r2SCAN+rVV10 predicts that Rb2Ac2SeS3 (P3m1, trigonal) has a calculated density of 4.98 g cm⁻³, a formation energy ΔEcp relative to the most competing phases of 9 meV/atom and an atomisation energy per atom of 4.81 eV atom⁻¹.
r2SCAN gives LaFe2Pt3 (P6/mmm, hexagonal) a volume of 17.8 A^3/atom.
HSE06 predicts that LiNi3O4 (Cmmm) has a magnetic moment per atom of 0.12 μB per atom.
r2SCAN+rVV10 predicts that Y(OH)3 (P21) has a formation energy ΔEcp relative to the most competing phases of 30 meV/atom.
PBE gives K2Mn2FeS4 (Ccc2, orthorhombic) a maximum magnetic moment on an individual atom of 3.61 μB and a μ_0M_s of 0.24 T.
r2SCAN+U+V (U and V by linear response) gives iron(II) pyrophosphate (C2/m, monoclinic) (element: Fe) a r2SCAN+U+V band gap of 5.26 eV.
r2SCAN+rVV10 gives NaMn3O6 (Cmcm, orthorhombic) a calculated density of 3.93 g cm⁻³, a formation energy ΔEcp relative to the most competing phases of 41 meV/atom and an atomisation energy per atom of 4.95 eV atom⁻¹.
r2SCAN predicts that TaVN2 (P63/mmc) has a heat of formation of -1.27 eV atom⁻¹.
r2SCAN gives CeRuRh2B (P4/mmm, tetragonal) a volume of 14.8 A^3/atom.
r2SCAN+rVV10 predicts that TlSO2Br (Pmmn, orthorhombic) has a heat of formation of -1.02 eV atom⁻¹.
r2SCAN gives Ti2ReO6 (P42/mnm) a heat of formation of -2.66 eV atom⁻¹.
r2SCAN+rVV10 predicts that RbTlTe (Pnma) has a calculated density of 5.90 g cm⁻³ and an atomisation energy per atom of 2.69 eV atom⁻¹.
r2SCAN+rVV10 predicts that RbAuSe2 (P4/mbm, tetragonal) has a magnetic moment per atom of 0.00 μB per atom.
r2SCAN0 predicts that cesium hexafluorophosphate (Fm-3m, cubic) has a volume of 24.4 A^3/atom.
the Hubbard-I limit (on PBEsol, with multiplets scaled to measurement) gives La3SmAl2 (Pmc21) an unoccupied 4f state energy measured from the Fermi energy of 0.50 eV and a lanthanide valence in the Hubbard-I approximation of 3.
r2SCAN predicts that double perovskite Sr2CdWO6 (P2_1/c, monoclinic) has a calculated density of 6.90 g cm⁻³, a formation energy ΔEcp relative to the most competing phases of -14 meV/atom and an atomisation energy per atom of 5.60 eV atom⁻¹.
r2SCAN predicts that Cs2LiAsO4 (Cmc2_1, orthorhombic) has a calculated density of 4.55 g cm⁻³, a formation energy ΔEcp relative to the most competing phases of -10 meV/atom and an atomisation energy per atom of 4.09 eV atom⁻¹.
DD-r2SCANH predicts that TiSi2O6 (Fdd2, orthorhombic) has a DD-r2SCANH minimum direct gap minus fundamental gap of 0.07 eV.
r2SCAN+U predicts that Ba3Fe2O7 (P3m1, trigonal) has a maximum magnetic moment on an individual atom of 3.52 μB, a μ_0M_s of 0.00 T and a magnetic energy difference ΔE = E_other − EFM (lowest-energy other order) of -1 meV per magnetic atom.
r2SCAN predicts that NbCrGe (P-62m, hexagonal) has a maximum magnetic moment on an individual atom of 2.68 μB and a magnitude of the spin polarization at the Fermi level of 69 %.
PBE gives LaAuO (R-3m, rhombohedral) a magnetic moment per atom of 0.00 μB per atom.
r2SCAN+U+rVV10 gives Mn4AsBr5 (I41/a) a volume of 29.2 A^3/atom.
HSE06 gives MgSO4 (I-4) a magnetic moment per atom of 0.00 μB per atom.
r2SCAN gives lithium cuprate (C2/m, monoclinic) a calculated density of 3.98 g cm⁻³, a formation energy ΔEcp relative to the most competing phases of 31 meV/atom and an atomisation energy per atom of 4.07 eV atom⁻¹. As measured, Li2CuO2 (Immm) has a density of 3.68 g/cm³ (single crystal, X-ray diffraction).
PBE gives L21 TmPd2Sn a heat of formation of -0.88 eV atom⁻¹.
r2SCAN predicts that BaMgSiS4 (I222) has a calculated min. direct gap of 3.83 eV.
r2SCAN+U predicts that MnICl (P-3m1) (remark: the magnetic order is undecided) has a maximum magnetic moment on an individual atom of 4.60 μB, a μ_0M_s of 0.00 T and a magnetic energy difference ΔE = E_other − EFM (lowest-energy other order) of 0.0 meV per magnetic atom.
r2SCAN gives Li2Ba2Ir2O9 (P-3m1, trigonal) a volume of 13.4 A^3/atom.
PBE predicts that YNi2 (Fd-3m, cubic) has a heat of formation of -0.43 eV atom⁻¹.
r2SCAN gives Ba3Hf2SnO9 (P63/mmc) a volume of 14.9 A^3/atom.
r2SCAN gives sodium hexafluorophosphate (R-3, rhombohedral) a calculated density of 2.77 g cm⁻³, a formation energy ΔEcp relative to the most competing phases of -126 meV/atom and an atomisation energy per atom of 4.18 eV atom⁻¹. When NaPF6 (Fm-3m) is measured, the density is 2.369 g/cm³ (298 K).
HSE06 predicts that bismuth fluoride (I-4, tetragonal) has a calculated min. direct gap of 5.67 eV.